Formula  Space group  Case  Functional  Remark  Result  experiment
HfHg₂Se₄  I4̄, tetragonal  -  RPBE  -  lowest Γ-point phonon frequency excluding acoustic modes (imaginary reported as negative) 28.86 cm^-1  -
CoK₂Se₂  Ibam, orthorhombic  spins alternating (001) planes  RPBE  -  maximum spin magnetic moment on a single atom 1.939 Bohr magnetons  -
bixbyite In₂O₃  -  -  r2SCAN+D4  -  volume per atom 13.0 A^3/atom  volume = 12.94 Å³/atom (diffraction)
Cu₃CdO₄  Pm3̄m, cubic  -  PET-OMat-S (machine-learned potential)  -  G_H 23.20 GPa; E_Hill 66.34 GPa; elastic stiffness constant C11 182.1 GPa; elastic stiffness constant C12 144.5 GPa; elastic stiffness constant C44 26.71 GPa; Voigt-Reuss-Hill Poisson ratio ν_VRH 0.430  -
ZrMoS4  P-6m2  -0.8% biaxial strain in the (0001) plane  PBE+D3(BJ)  without LO-TO splitting  top zone-centre optical mode 431 cm^-1  -
InAlO3  R32  -  HSEsol  -  calculated bandgap energy 4.14 eV  -
PtSnHfSe₆  P3m1, trigonal  +2% uniaxial strain along [1-100]  SevenNet-0+D3(BJ) (machine-learned potential)  -  volume per atom 23.6 A^3/atom  -
Mg₂Ge₂N₃Cl₃  R3, rhombohedral  -  SevenNet-0 (machine-learned potential)  -  volume per atom 15.5 A^3/atom  -
Cu₅Ni  C2/m, monoclinic  -  GGA-PBEsol  -  lattice parameter a 12.96 Å; b-axis length 2.520 Å; length of lattice vector c 4.322 Å; density 9.375 g/cm³; mean nearest-neighbour distance 2.491 Å; cell angle beta (conventional cell) 109.1 degrees  -
Hf4Zr2CP5  Cm  -  GGA-PBE  -  electronic density of states near the Fermi level (within about 0.4 eV) 0.375 states/eV per atom  -
Mg2Al2O5  P-1  -  GGA-PBE  -  volume per atom 11.2 A^3/atom  -
Rb2AgInCl6 double perovskite  Fm-3m  on the lattice of Cs2AgInCl6  GGA-PBEsol  -  lowest Γ-point phonon frequency excluding acoustic modes (imaginary reported as negative) -41.62 cm^-1; extraordinary minus ordinary refractive index 0.000  -
ordered WS₁.₅Te₀.₅  Imm2, orthorhombic  -  MACE-MPA-0+D3(BJ) (machine-learned potential)  -  lowest Γ-point phonon frequency excluding acoustic modes (imaginary reported as negative) 16.57 cm^-1  -
L12 TiZn3  Pm-3m  +2% uniaxial strain along [110]  SevenNet-l3i5 (machine-learned potential)  -  volume per atom 15.2 A^3/atom  unstrained TiZn3 (Pm-3m): volume = 15.20 Å³/atom (diffraction)
TaO₂H  P4/mmm, tetragonal  -  r²SCAN  -  volume per atom 14.1 A^3/atom  -
HfNb₃O₈  Immm, orthorhombic  -  r²SCAN  -  electronic density of states near the Fermi level (within about 0.4 eV) 0.282 states/eV per atom; energy relative to the ordered Cmmm structure -41.12 meV/atom  -